We ran SevenNet-0 (machine-learned potential) on ScAgO2 (P63/mmc) and found that its volume per atom is 14.2 Å3/atom.
When Pd1 Si2 Y3 Zn3 (P-62m) is calculated with PBEsol, the volume per atom is 18.6 Å3/atom.
In experiments on Ge1 Rh1 (Pnma), the volume is 15.01 Å³/atom (diffraction). When Ge1 Rh1 (Pnma) is calculated with PBEsol, the volume per atom is 14.9 Å3/atom.
When V2PtSi2 (P4/mbm) is calculated with SevenNet-l3i5 (machine-learned potential), the volume per atom is 13.7 Å3/atom.
We ran LDA on Al1 As1 S1 Zn1 (Cm) and found that its volume per atom is 20.4 Å3/atom.
When Al1 Li2 Pd6 Pt3 (C2/m) is calculated with PBEsol, the volume per atom is 14.1 Å3/atom.
We ran GAM on ordered Pt<sub>5</sub>In<sub>0.5</sub>Ga<sub>2.5</sub> (P2/m) and found that its volume per atom is 15.7 Å3/atom.
We ran rVV10 on Nb2WS6 (C2/m) and found that its volume per atom is 19.9 Å3/atom.
When Ag1 Cl7 Cs2 (I4/mmm) is calculated with HSE06, the volume per atom is 33.0 Å3/atom.
When Cu1 F6 Mg1 Na1 (P312) is calculated with r2SCAN+rVV10, the volume per atom is 11.9 Å3/atom.
In the lab, Fe3 Pt1 (Pm-3m) shows a volume of 12.97 Å³/atom (diffraction). We ran r2SCAN on Fe3 Pt1 (P6<sub>3</sub>/mmc) and found that its volume per atom is 13.1 Å3/atom.
We ran r2SCAN on O5 Ti1 V2 (Cmcm) and found that its volume per atom is 11.3 Å3/atom.
When Ti3NbCo4Cu2 (Amm2) is calculated with HSE06, the volume per atom is 13.2 Å3/atom.
Measurements on Ba3SnO (Pm-3m) find a volume of 32.34 Å³/atom (diffraction). We ran MACE-MPA-0 (machine-learned potential) on cubic antiperovskite Ba<sub>3</sub>SnO and found that its volume per atom is 33.2 Å3/atom.
When ordered Hf<sub>2</sub>Zr<sub>0.5</sub>Ti<sub>0.5</sub>N (C2/m) is calculated with r2SCAN, the volume per atom is 16.9 Å3/atom.
In experiments on Ni (Fm-3m), the volume is 10.94 Å³/atom (diffraction). When fcc Ni is calculated with PET-OMat-S (machine-learned potential), the volume per atom is 10.8 Å3/atom.
When ordered In<sub>0.25</sub>Al<sub>0.75</sub>P (Pmm2) is calculated with PBEsol, the volume per atom is 21.6 Å3/atom.
When VMo (Pm-3m) is calculated with PBEsol, the volume per atom is 14.0 Å3/atom.
We ran PET-MAD-S 1.6 (machine-learned potential) on Ta5 W3 (Im-3m) and found that its volume per atom is 17.1 Å3/atom.
When La6PS5 (C2/m) is calculated with r2SCAN, the volume per atom is 25.9 Å3/atom.
When Mo1 Nb1 Se4 (C2/m) is calculated with rVV10, the volume per atom is 22.1 Å3/atom.
We ran PBEsol on Sc2InSe (P63/mmc) and found that its volume per atom is 21.8 Å3/atom.
When Co1 Mn1 Ni2 Pd2 Pt6 (Pm) is calculated with MACE-MPA-0 (machine-learned potential), the volume per atom is 14.5 Å3/atom.
We ran r2SCAN on I1 O5 Sr2 (C2) and found that its volume per atom is 18.4 Å3/atom.
When Al4 In2 Se1 Te5 (Cm) is calculated with r2SCAN+D3(BJ), the volume per atom is 31.9 Å3/atom.
We ran HSE06 on C2 Ni5 Pd1 (C2) and found that its volume per atom is 10.2 Å3/atom.
We ran SevenNet-l3i5 (machine-learned potential) on Ca5 Pd4 Rh1 (P4/mmm) and found that its volume per atom is 21.6 Å3/atom.
When Au5 Ru4 (I4/mmm) is calculated with PBEsol, the volume per atom is 15.4 Å3/atom.
We ran r2SCAN on L21 TiPd<sub>2</sub>Al and found that its volume per atom is 15.0 Å3/atom.
When ordered Ba<sub>0.5</sub>Sr<sub>0.5</sub>TiO<sub>3</sub> (Imm2) is calculated with rigid-ion Morse (force field) (remark: doubtful), the volume per atom is 12.5 Å3/atom.
We ran MACE-MPA-0 (machine-learned potential) on ordered CdSe<sub>0.75</sub>S<sub>0.25</sub> (Amm2) and found that its volume per atom is 30.6 Å3/atom.
When Ag2 Au3 Cu1 In2 (Cm) is calculated with PBEsol, the volume per atom is 17.6 Å3/atom.